Simulation summary

Within HSE06, a (001)-oriented surface of LaCrS3 (space group Pnma) (d_slab = 6.5 Å) is found to have an electron affinity of 3.40 eV.
A thin (100)-oriented layer of Rb2NiSb2 (film thickness ~7 Å, plane indexed on the ordered lattice, Bi replacing the outermost Sb atoms) was studied in HLE16, where its electron affinity equals 2.25 eV.
Within HSE12s+SOC, a (11-20) film of CaZrP2 (about 9 Å thick (on the ordered crystal's own axes), with Ba for the outermost Ca) is found to have an electron affinity of 3.08 eV.
Within HSE06, the (100) surface of NaAgIn2Te4 (space group I-42m) (9.6 Å film) is found to have an electron affinity of 4.01 eV.
Within WC, a (100)-oriented surface of CrBO4 (space group I-4) (d_slab = 4.6 Å) is found to have an electron affinity of 6.07 eV.
A two-dimensional (2D) nanosheet of molybdenum ditelluride (MoTe2) (space group P63mc) (1 layer thick) was studied in HSE06, where its electron affinity equals 3.70 eV. In experiments on MoTe2 (P63/mmc), the electron affinity is 4.14 eV (film, 5.6 nm, UPS valence edge combined with the Tauc gap).
Within r2SCAN, the (100) surface of CsO2Cl (space group Cmcm) (9.7 Å film) is found to have an electron affinity of 1.97 eV.
A (100)-oriented surface of Tl2ZnF4 (space group I4/mmm) (d_slab = 6.2 Å) was studied in EV93, where its electron affinity equals 2.54 eV.
Within HISS+SOC, a sheet of TiGeTe4 (space group Cmc21) (2 layers) is found to have an electron affinity of 3.97 eV.
A (010)-oriented surface of ordered Si0.5Ge0.5 (space group P21/m) (H-terminated 7.8 Å slab) was studied in LAK, where its electron affinity equals 3.01 eV.
Within HISS, a (11-20)-oriented surface of KInSbH (space group R3m) (d_slab = 13.6 Å) is found to have an electron affinity of 2.58 eV.
Within r2SCAN, a (110)-oriented surface of Zr2Pt2GaBi (space group I-42d) (d_slab = 11.2 Å) is found to have an electron affinity of 3.94 eV.
A (110)-oriented surface of CaBiO2Cl (space group P21/m) (d_slab = 10.2 Å) was studied in r2SCAN, where its electron affinity equals 2.93 eV.
Within SCAN+rVV10, a (100)-oriented surface of Zn2TaN3 (space group Cmc21) (d_slab = 4.9 Å) is found to have an electron affinity of 3.25 eV.
Within rVV10, a two-dimensional (2D) nanosheet of diphosphorus trisulfide (P2S3) (space group Pmn21) (thickness of 2 layers) is found to have an electron affinity of 3.89 eV.
Within HISS+SOC, a sheet of PbAt2 (space group P63mc) (4 layers) is found to have an electron affinity of 4.48 eV.
A (11-20)-oriented surface of SrHfP2 (space group R3m) (d_slab = 9.6 Å) was studied in HSE06, where its electron affinity equals 3.29 eV.
A two-dimensional (2D) nanosheet of ordered SnS0.5Se0.5 (space group Pmc21) (thickness of 2 layers) was studied in HSE06@PBE (remark: doubtful), where its electron affinity equals 3.34 eV.
A (11-20)-oriented surface of Rb2KAt3 (space group P-3m1) (d_slab = 5.2 Å) was studied in r2SCAN, where its electron affinity equals 1.69 eV.
Within HSE06, the (110) surface of Pb4GeTe5 (space group I4) (14.2 Å film) is found to have an electron affinity of 3.20 eV.
Within HISS, a two-dimensional (2D) nanosheet of Hf2PtS3Se3 (space group Cm) (thickness of 2 layers) (remark: doubtful) is found to have an electron affinity of 4.60 eV.
A (11-20)-oriented surface of ordered Cd0.4Hg0.6S0.4Te0.6 (space group R3m) (d_slab = 8.8 Å) was studied in LDA, where its electron affinity equals 4.59 eV.
A (11-20)-oriented surface of ordered Mg0.5Cd0.25Zn0.25Te (space group R3m) (d_slab = 9.0 Å) was studied in r2SCAN, where its electron affinity equals 3.29 eV.
A (010)-oriented surface of titanium orthosilicate (TiSiO4) (space group P21/c) (d_slab = 8.8 Å) was studied in HSE06, where its electron affinity equals 4.89 eV.
A (010)-oriented surface of PbCd2SeTe2 (space group Cm) (d_slab = 11.3 Å) was studied in r2SCAN, where its electron affinity equals 3.51 eV.
A (010)-oriented surface of Ga2AlPAs2 (space group Imm2) (d_slab = 5.9 Å) was studied in r2SCAN, where its electron affinity equals 5.00 eV.
A thin (11-20)-oriented layer of gadolinium oxide (Gd2O3) (about 7 Å thick, with scandium in place of the outermost gadolinium) was studied in r2SCAN, where its electron affinity equals 2.05 eV.
A two-dimensional (2D) nanosheet of tungsten ditelluride (WTe2) (space group P-6m2) (thickness of 3 layers) was studied in HISS+SOC, where its electron affinity equals 3.62 eV.
A (001)-oriented surface of cesium borohydride (CsBH4) (space group F-43m) (d_slab = 14.4 Å) was studied in PBEsol, where its electron affinity equals 1.06 eV.
The (010) surface of ZrTe2 (space group C2/m) (3.9 Å film) was studied in PBEsol, where its electron affinity equals 4.57 eV.
A (100)-oriented surface of ordered Mg0.5Cd0.5S0.5Se0.5 (space group Pmn21) (d_slab = 8.3 Å) was studied in PBEsol, where its electron affinity equals 3.90 eV.
A neutral V_Ti center in a sheet of SnTiO3 (periodic cell with 30 atoms) was studied in r2SCAN (remark: doubtful), where its electron affinity equals 5.23 eV.